Task: estimate the PET-OMat-S (machine-learned potential) result for tetragonal YMn2GeSi (I4mm).
Answer: V/N 16 Å^3/atom

Task: estimate the DFT (PBEsol) result for tetragonal TiAs (P4/nmm).
Answer: V/N 16 Å^3/atom

Task: estimate the MACE-MPA-0 (machine-learned potential) result for Pd2Cu (I4/mmm).
Answer: V/N 14 Å^3/atom

Task: estimate the DFT (PBEsol) result for δ-Al3Ni2.
Answer: V/N 13 Å^3/atom

Q: What does hybrid DFT (HSE06) give for SnGeO2 (P21)?
A: The V/N is 16 Å^3/atom.

Q: What does rev-vdW-DF2 give for CuIn4 (Pm-3m)?
A: The V/N is 27 Å^3/atom.

Q: What does r²SCAN+rVV10 give for cubic SnS2 (Pa-3)?
A: The V/N is 26 Å^3/atom.

Q: What does SevenNet-l3i5 (machine-learned potential) give for tetragonal TiNbAu (P4/nmm) (at 16 GPa)?
A: The V/N is 16 Å^3/atom.

Q: What does PBEsol+D3 give for tetragonal Zn4SSeTe2 (P-42m)?
A: The V/N is 24 Å^3/atom.

Q: What does DFT (LDA) give for orthorhombic SBr (Aea2) (at 6 GPa)?
A: The V/N is 20 Å^3/atom.
Measurements on SBr (Aea2) at ambient pressure find a volume of 30.02 Å³/atom (diffraction).

Task: estimate the DFT (r2SCAN) result for CaMgIn (P4/nmm).
Answer: V/N 28 Å^3/atom

Task: estimate the rev-vdW-DF2 result for HfGa2 (P6/mmm).
Answer: V/N 17 Å^3/atom
In the lab, HfGa2 (I41/amd) shows a volume of 17.36 Å³/atom (diffraction).